Computed values

When W<sub>3</sub>GeSi<sub>5</sub> (I4mm, #107) is calculated with GGA-PBEsol, the compression modulus is 225 GPa. We ran HSE06 on the La<sub>Ag</sub><sup>0</sup> defect in La<sub>4</sub>Ag<sub>2</sub>O (I4/mmm, #139) (35-atom cell, from the pure elements) (remark: doubtful: it includes the strain energy of another functional's geometry) and found that its energy of formation is 1.65 eV. We ran LDA on the Bi<sub>Te</sub> defect (6-fold site) in AgTeO<sub>3</sub> (P2<sub>1</sub>/m, #11) (1 in 8) and found that its cell spin magnetic moment is 0.994 Bohr magnetons and its maximum site-projected spin moment is 0.277 Bohr magnetons. We ran HSEsol on Zr4IrPt7Ag4 (Immm) (middle pair) (remark: doubtful: it includes the strain energy of another functional's geometry) and found that its E(pair) − E(isolated defects) is 0.011 eV. When MgCdTi2N4 (Pc) is calculated with AM05 (remark: doubtful: it includes the strain energy of another functional's geometry), the energy relative to the composition-weighted average of CdTiN<sub>2</sub> and MgTiN<sub>2</sub> in their Pna21 forms is 21.79 meV atom⁻¹. When Ba<sub>2</sub>AgO<sub>3</sub> (Immm, #71) is calculated with GGA-PBEsol, the DOS within ~0.4 eV of E<sub>F</sub> is 0.112 states/eV per atom, the VRH shear modulus G is 39.74 GPa, the Hill-averaged Young's modulus is 103.6 GPa and the Hill-averaged Poisson ratio is 0.303. When the Al<sub>Mg</sub> defect (site 1 of 2) in Mg<sub>2</sub>La (P6<sub>3</sub>/mmc, #194) (1 in 24) is calculated with GGA-PBEsol, the ΔE<sub>sub</sub> is -0.44 eV. We ran GGA-PBEsol on SnCSi<sub>6</sub> (I2<sub>1</sub>2<sub>1</sub>2<sub>1</sub>, #24) (remark: doubtful: the cell and its end members may not have kept one structure) and found that its energy relative to the composition-weighted average of CSi<sub>3</sub> and SnSi<sub>3</sub> in their P-4m2 forms is 34.14 meV atom⁻¹. We ran r²SCAN on the TaFePt<sub>2</sub>(100) surface (I4/mmm, #139) (7.7 Å film) (remark: doubtful) and found that its workfunction is 4.97 eV. We ran rev-vdW-DF2 on the Pd<sub>2</sub>Te(001) surface (I4/mmm, #139) (12.3 Å film) and found that its workfunction is 4.70 eV. We ran GGA-PBEsol on CdIn<sub>5</sub>Al<sub>2</sub>Sb<sub>8</sub> (I-4, #82) (far pair) (remark: doubtful) and found that its E(pair) − E(isolated defects) is 0.123 eV. We ran HSE06 on Mg<sub>6</sub>S<sub>5</sub>Se (C222, #21) and found that its cell length a is 5.714 Å, its b-axis length is 17.11 Å, its lattice parameter c is 5.712 Å, its density is 2.289 g/cc, its average nearest-neighbor distance ⟨d<sub>NN</sub>⟩ is 2.463 Å and its average distance from Se to its 4 nearest neighbors is 2.550 Å. When the Vac<sub>Rh</sub><sup>0</sup> defect (site 2 of 4) in Ti<sub>2</sub>IrRh<sub>9</sub> (P4/mmm, #123) (48-atom cell) is calculated with r²SCAN, the mean outward relaxation of the nearest neighbours around the defect is -0.041 Å and the maximum host-atom displacement is 0.082 Å. When a sheet of V3S2 (I4/mmm) (1 layer) is calculated with rVV10, the cleavage energy is 0.55 J/m². When Mg<sub>3</sub>Sc<sub>12</sub>Zr (P4/mmm, #123) is calculated with N12, the DOS within ~0.4 eV of E<sub>F</sub> is 1.690 states/eV per atom. We ran LDA on the beta-RbSiH<sub>3</sub>(110) surface (14.0 Å film) and found that its calculated band gap is 2.15 eV. When V<sub>4</sub>NiGa (Cmmm, #65) is calculated with HSE06 (remark: doubtful: it includes the strain energy of another functional's geometry), the E<sub>form</sub> is -0.28 eV/atom. We ran HSE06 on La<sub>2</sub>Pt<sub>3</sub>AgGe<sub>4</sub> (P-4m2, #115) and found that its DOS within ~0.4 eV of E<sub>F</sub> is 0.358 states/eV per atom. We ran r²SCAN on the Ca<sub>K</sub> defect in KAuCdSe<sub>2</sub> (P-1, #2) (1 in 6) (remark: doubtful: it includes the strain energy of another functional's geometry) and found that its ΔE<sub>sub</sub> is 0.14 eV. When Au substituting for Pd in ScPd (Pm-3m) (1 in 16) is calculated with r²SCAN, the ΔE<sub>sub</sub> is 0.13 eV. When MgCu<sub>2</sub> (P6<sub>3</sub>/mmc, #194) is calculated with PET-OMat-S (machine-learned potential), the E<sub>form</sub> is -0.14 eV/atom. Measurements on MgCu2 (Fd-3m) find a formation enthalpy of -34.79 kJ/mol (powder, solution calorimetry in liquid aluminium). We ran LAK on Pd<sub>10</sub>InHgSe<sub>2</sub> (I4/mmm, #139) (remark: doubtful: it includes the strain energy of another functional's geometry) and found that its E<sub>form</sub> is -0.25 eV/atom. We ran HSE06 on the HfZr<sub>2</sub>Ga<sub>2</sub>(101) surface (P4/mbm, #127) (11.5 Å film) and found that its calculated band gap is 0.00 eV. We ran AM05 on a (100)-oriented film of Nb<sub>2</sub>Au (about 8 Å thick) (remark: doubtful: the average over energy may be far from the value at the Fermi level itself, and can even change the other way) and found that its DOS within ~0.2 eV of E<sub>F</sub> is 0.764 states/eV per atom.